| compound | symmetry | case | experimental value | theory | remark | result |
|---|---|---|---|---|---|---|
| orthorhombic BaMg10Ag2 (133) surface | Fmmm, orthorhombic | - | - | DFT-r2SCAN | - | E_vac − EF 3.36 eV |
| Ba2Pd3 | Cmce | - | - | DFT-r2SCAN | - | lowest principal value of ρe-ph at 300 K from r2SCAN with any correction for spin-orbit interaction 26.78 micro-ohm cm |
| beta-La2WO6 | P212121 | - | - | DFT-r2SCAN | - | theoretical VBM–CBM gap 3.72 eV |
| trigonal NaSrLaBr6 | P3, trigonal | - | - | AMSET (on r2SCAN's bands) | - | electron mobility (μe) in the PD 0.0 cm²/(V s); photodiode hole mobility μh 1.4 cm²/(V s) |
| cubic FeV2O4 | Fd-3m, cubic | - | - | r2SCAN+U | - | formation energy per atom -2.25 eV per atom |
| rhombohedral LiSc3Rh4 (10-11) surface | R-3m, rhombohedral | - | - | DFT-r2SCAN | - | E_vac − EF 3.55 eV |
| chalcopyrite NaPN2 | - | - | volume 10.78 Å³/atom (diffraction) | DFT-HSE06 | - | mean atomic volume 10.7 Å³ per atom |
| scheelite LiLuF4 (101) surface | - | - | - | DFT-r2SCAN | - | surface energy σ 0.72 J m-2 |
| orthorhombic ScInS3 | Cmc2_1, orthorhombic | - | - | vdW-DF-cx | - | crystallographic density Dx 3.71 g cm⁻³; energy relative to competing phases 56 meV/atom |
| tetragonal BaDy2PdO5 | P4/mbm, tetragonal | - | - | DFT-HSE06 | 4f moments left out | net magnetic moment μ 0.00 μB per atom |
| cubic spinel ZnAl2S4 | - | bands: hse06, direction: fastest, kelvin: 300, field: 100, length: 50, mass: 0.27 | - | ensemble Monte Carlo (on r2SCAN's valleys corrected by HSE06, with an input set by hand) | with an input chosen by hand | peak drift velocity vp of electrons 1.79 10⁷ cm/s; field E at which electron vd reaches 90% of v_max 120 kV/cm; electric field at peak electron drift velocity 170 kV/cm; percentage fall in electron velocity from its maximum on doubling the field 24 %; v_drift (electrons, F = 100 kV/cm) 1.45 10⁷ cm/s; mean electron energy ⟨E⟩ (F = 100 kV/cm) 0.098 eV |
| monoclinic Co3Ni5 | P2/m, monoclinic | - | - | DFT-r2SCAN | - | shear modulus G 102 GPa; E 265 GPa |
| monoclinic InV2O5 | C2/c, monoclinic | temperature: 300, grain: 50 | - | DFT-r2SCAN | without scattering by electrons or spins | phonon thermal conductivity κph in the direction where it is highest, from the Boltzmann equation with r2SCAN at 300 K 7.31 W/m-K; Tr(κL)/3 of the isotopically pure material at 300 K (BTE, r2SCAN functional) 6.74 W/m-K; lattice thermal conductivity κa at 300 K from r2SCAN BTE calculations 5.89 W/m-K; κL along b at 300 K (r2SCAN, phonon BTE) 7.05 W/m-K; κph ∥ c (300 K, BTE, r2SCAN) 7.28 W/m-K |
| cubic InP | F-43m, cubic | - | formation enthalpy -88.7 kJ/mol (298 K) | DFT-r2SCAN | - | formation energy per atom -0.38 eV per atom |
| tetragonal In2SnTe | I-42d, tetragonal | - | - | r2SCAN with independent particles and HSE06's gap, at long wavelengths | - | static birefringence Δn (IPA) 0.098; static refractive index in the independent-particle approximation 3.70 |
| rhombohedral CdAlBiTe | R3m, rhombohedral | - | - | DFT-HSE06 | - | mean atomic volume 33.5 Å³ per atom |
| monoclinic Zn2TeO5 | C2/c, monoclinic | - | - | r2SCAN, from the elastic constants | - | longitudinal elastic wave velocity of the polycrystalline aggregate 5.83 km/s; polycrystalline transverse sound velocity 2.70 km/s; Debye characteristic temperature from elastic data 397 K |
| hexagonal SrAl9ZrO15(BO3) | P6_3/m, hexagonal | - | - | DFT-r2SCAN | - | incompressibility 209 GPa |
| As2Se2S | C2/m | - | - | DFT-HSE06 | - | theoretical direct gap Eg^dir 1.28 eV |
| orthorhombic LaGeBi | Cmcm, orthorhombic | - | - | r2SCAN+rVV10 | - | incompressibility 64 GPa |
| orthorhombic CdAlON | Pmc2_1, orthorhombic | - | - | DFT-r2SCAN | - | mean atomic volume 13.0 Å³ per atom |
| monoclinic SrPd3Bi2 | C2/m, monoclinic | - | - | r2SCAN+rVV10 | - | formation energy per atom -0.56 eV per atom |
| MgZn3O4 | Cm | - | - | DFT-r2SCAN | - | phonon thermal conductivity κph in the direction where it is highest, from the Boltzmann equation with r2SCAN at 300 K 31.93 W/m-K |
| hexagonal NbCrGe (20-21) surface | P-62m, hexagonal | - | - | r2SCAN+rVV10 | - | surface energy σ 2.21 J m-2 |